First-principles data

When a (111)-oriented Co₆BSn₂ surface (Fm-3m, No. 225) (12.9 Å film) is calculated with r2SCAN+rVV10, the magnetic moment is 0.9 μB/atom.
When CuCd₂MgO₄ (Cmmm, No. 65) is calculated with TPSS, the magnetic moment is 0.1 μB/atom.
When CoNi₃ (P6₃/mmc, No. 194) is calculated with WC, the magnetic moment is 0.9 μB/atom. In the lab, CoNi3 (alloy, Fm-3m) shows a saturation moment per atom of 0.9625 μB (magnetic induction).
When a (0001)-oriented CuNi₃Co₂ surface (P-3m1, No. 164) (18.2 Å film) is calculated with SOGGA, the magnetic moment is 0.8 μB/atom.
When a two-dimensional crystal of FeCa₂O₃Br (P4/nmm, No. 129) (2 layers) is calculated with rVV10 (remark: not the ground state), the magnetic moment is 0.6 μB/atom.
We ran DFT-HSE06 on the (010) surface of FeBi2HfO6 (P21/c) (6.0 Å film) and found that its magnetic moment is 0.4 μB/atom.
We ran DFT-PBEsol on Ni₅Pd₂CoFe (Cm, No. 8) and found that its magnetic moment is 0.9 μB/atom.
When a (110)-oriented V₂CuO₆ surface (P-1, No. 2) (6.4 Å film) is calculated with DFT-HSE06, the magnetic moment is 0.1 μB/atom.
We ran PBEsol+SOC on CoUBa₂O₆ (Fm-3m, No. 225) and found that its magnetic moment is 0.3 μB/atom.
When a (11-20)-oriented SnVO₂ surface (R-3m, No. 166) (9.1 Å film) is calculated with DFT-PBEsol (remark: doubtful: the cells may be in different spin or electronic states, so their differences needn't come from the stated change), the magnetic moment is 0.2 μB/atom.
When a (101)-oriented Al₃ZnCo₂ surface (P4/mmm, No. 123) (5.5 Å film) is calculated with PBEsol+SOC, the magnetic moment is 0.1 μB/atom.
When a (11-20)-cut slab of NiBaF₆ (about 11 Å thick, with Br for the outermost F) is calculated with DFT-HSE06 (remark: doubtful: the run may have ended in a false, metastable or unconverged electronic or spin state), the magnetic moment is 0.2 μB/atom.
When the (100) surface of PtNi4Cu4 (I4/mmm) (3.8 Å film) is calculated with DFT-HSE06, the magnetic moment is 0.5 μB/atom.
We ran rVV10 on a two-dimensional crystal of CoSeBr (Pmmn, No. 59) (1 layer) and found that its magnetic moment is 0.0 μB/atom.
We ran DFT-PBEsol on the (010) surface of Cu2V2O7 (Fdd2) (15.2 Å film) (remark: not the ground state) and found that its magnetic moment is 0.2 μB/atom.
When a (100)-oriented ReCs₂FBr₅ surface (I4mm, No. 107) (7.5 Å film) is calculated with HISS (remark: not the ground state), the magnetic moment is 0.3 μB/atom.
We ran DFT (LDA) on a (101)-oriented Ir₂V surface (I4₁/amd, No. 141) (3.7 Å film) and found that its magnetic moment is 0.0 μB/atom.
We ran DFT-r2SCAN on a (010)-oriented AlGa₅Mn₆ surface (Cmmm, No. 65) (5.7 Å film) and found that its magnetic moment is 1.8 μB/atom.
We ran DFT (LDA) on Co₂VMg (P4/mmm, No. 123) and found that its magnetic moment is 0.2 μB/atom.
When a (100)-cut slab of CoZrHfAs (about 10 Å thick (on the ordered crystal's own axes), with P for the outermost As) is calculated with DFT-r2SCAN, the magnetic moment is 0.1 μB/atom.
When a (11-20)-oriented CuSrO₆I surface (P312, No. 149) (5.1 Å film) is calculated with DFT-HSE06, the magnetic moment is 0.0 μB/atom.
We ran r2SCAN+rVV10 on a (10-10)-oriented FeMnAs surface (P-62m, No. 189) (5.4 Å film) and found that its magnetic moment is 2.1 μB/atom.
When CoFeSb₄ (P2/m, No. 10) is calculated with DFT-PBEsol, the magnetic moment is 0.1 μB/atom.
When Ca2RuAlO6 (Fm-3m) is calculated with DFT (LDA) (remark: not the ground state), the magnetic moment is 0.1 μB/atom.
When IrNi6Cu2Ag3 (Immm) is calculated with DFT-r2SCAN, the magnetic moment is 0.3 μB/atom.
We ran PBEsol+SOC on Cu₂PtCo (P4mm, No. 99) and found that its magnetic moment is 0.5 μB/atom.
When the (11-20) surface of CoNiCu3 (R3m) (6.2 Å film) is calculated with AM05, the magnetic moment is 0.4 μB/atom.
When a (110)-oriented Cr₃Ca₂O₈ surface (C2/m, No. 12) (15.3 Å film) is calculated with BEEF-vdW, the magnetic moment is 0.5 μB/atom.
When a (010)-cut slab of BiPd₄Pt (about 8 Å thick (on the ordered crystal's own axes), with Ni for the outermost Pd) is calculated with DFT-HSE06, the magnetic moment is 0.4 μB/atom.
We ran HLE17 on a (110)-cut slab of Pt₄Rh (about 9 Å thick ({210} on the underlying cubic axes), with Ni for the outermost Pt) and found that its magnetic moment is 0.7 μB/atom.
When a (100)-cut slab of PtCo₂Mo (about 7 Å thick, with Rh for the outermost Co) is calculated with DFT-r2SCAN, the magnetic moment is 0.4 μB/atom.
When quadruple perovskite Al₄Mn₃YO₁₂ is calculated with mTASK (remark: not the ground state), the magnetic moment is 0.6 μB/atom.